First-principles data

* AgZnScY [F-43m]: r2SCAN meta-GGA density of states within about 0.2 eV of the Fermi level 0.730 states/eV per atom, mean Fermi velocity 4.395 10⁵ m/s, Drude plasma energy (mean over directions) 4.677 eV, resistivity times mean free path, ρλ (mean over directions) 11.47 10⁻¹⁶ Ω m²
* NiRh2CoLa2 [C2/m], +1.6% uniaxial deformation along [010]: HSE06 hybrid DFT (remark: without LO-TO splitting) top optical phonon 250 cm-1
* ScTaO4 [I41md], on the lattice of IrTaO4: DFT (PBEsol) (remark: without LO-TO splitting) top optical phonon 872 cm-1
* L12 TaRh3 [Pm-3m], -2.4% uniaxial strain along [110]: r2SCAN meta-GGA (remark: without LO-TO splitting) top optical phonon 253 cm-1
* Ag4In [C2/m]: r2SCAN meta-GGA phonon-limited resistivity at 300 K 5 μΩ cm
* Co8Pd [I4/mmm]: EAM (force field) volume 12 Å³/atom
* Au2PtBa3Sb3 [R32]: HSE06 hybrid DFT density of states within about 0.2 eV of the Fermi level 0.174 states/eV per atom, shear modulus (Hill average) 26.07 GPa, Young's modulus (Hill average) 67.24 GPa, elastic constant C11 111.7 GPa, elastic constant C12 61.26 GPa, elastic constant C13 20.21 GPa
* PbAgSeI [R3m]: PET-MAD-S 1.6 (machine-learned potential) elastic constant C44 8.83 GPa, Poisson's ratio (Hill average) 0.396, longitudinal speed of sound in a polycrystal 2.574 km/s, transverse speed of sound in a polycrystal 1.069 km/s, elastic Debye temperature 116.6 K
* RuTi4 [I4/m]: HSE06 hybrid DFT volume 16 Å³/atom
* RuCo2Ga [Fm-3m]: PET-OMat-S (machine-learned potential) volume 13 Å³/atom
* Ir2Ru [P-3m1]: PET-OMAD-S (machine-learned potential) volume 14 Å³/atom
* Ti2ZnGe3 [Amm2], -1% biaxial strain in the (100) plane: r2SCAN+SOC volume 15 Å³/atom
* LiScAlBiO6 [R3], -3% uniaxial strain along [1-100]: r2SCAN meta-GGA lowest optical phonon at the zone centre (negative if imaginary) 172.8 cm⁻¹, mean electronic relative permittivity 4.573, long-wavelength refractive index (mean over directions) 2.139
* Sr3As2P [P-62m]: DFT (PBEsol) (remark: doubtful: the gap is so narrow that the bands may be crossed or inverted) calculated band gap 0.0 eV
* Al4Pt2MoTi [Pmmm]: BEEF-vdW volume 15 Å³/atom
* LiInTe2 [P-3m1], -1.5% uniaxial strain along [11-20]: GW (G₀W₀@HSE06) calculated smallest direct gap 1.669 eV; vs experiment: unstrained LiInTe2 (tetragonal, I-42d): band gap 1.5 eV (direct)
* Zn2HfO4 [Cmmm]: MS2 energy of formation -2.3 eV/atom
* calcium silicon nitride [I-42d]: MS0 mean electron mass 1.29 m_e
* PdSe2F [C2221]: SevenNet-0 (machine-learned potential) energy of formation -0.6 eV/atom
* Sr3CaCu2 [P4/mmm]: BEEF-vdW energy of formation 0.0 eV/atom
* Ca3GeO [Imma]: HSE06 hybrid DFT lattice constant a 6.666 Å, lattice constant b 9.429 Å, lattice constant c 6.687 Å, density 3.301 g/cm³, mean distance to the nearest neighbour 2.516 Å, shortest distance from O to its first shell of neighbours 2.366 Å; vs experiment: a = 6.676, b = 9.441, c = 6.676 Å (single crystal, 100 K, single-crystal XRD, on the paper's own axes)
* MgCd3F8 [Immm]: HSE06 hybrid DFT calculated smallest direct gap 5.758 eV
* TiHfCSb [P-6m2]: PET-OMat-S (machine-learned potential) bulk modulus 135 GPa
* Ag2Au3 [C2/m], +1.2% (001) biaxial strain: EAM (force field) lowest optical phonon at the zone centre (negative if imaginary) 65.02 cm⁻¹
* Hf2PtSe6 [R-3]: DFT-LDA energy of formation -0.9 eV/atom
* MgZnSi2Sb3P [P1]: HSE06 hybrid DFT energy of mixing from MgZnSi2P4 and MgZnSi2Sb4 in the I-4 structure 26.14 meV/atom, hole mass (harmonic mean over directions) 0.200 m_e
* TaVTi4Ga2 [I4/mmm]: v2-sregTM net moment 0.2 μB/atom
* YHf2N3 [P-3m1]: HSE06 hybrid DFT (remark: without LO-TO splitting) top optical phonon 532 cm-1
* weberite-type TaLa3O7: r2SCAN0+SOC calculated smallest direct gap 6.134 eV; vs experiment: band gap 4.6 eV (orthorhombic weberite)
* ZnPtRhTa [I-4m2]: PET-OMat-S (machine-learned potential) bulk modulus 215 GPa
* Ba2Sr2AsSbI2 [P2/m]: r2SCAN+D3(BJ)-ATM volume 41 Å³/atom
* silicon carbide [P3m1], +3% (11-20) biaxial strain: HSE06 hybrid DFT lowest optical phonon at the zone centre (negative if imaginary) 167.2 cm⁻¹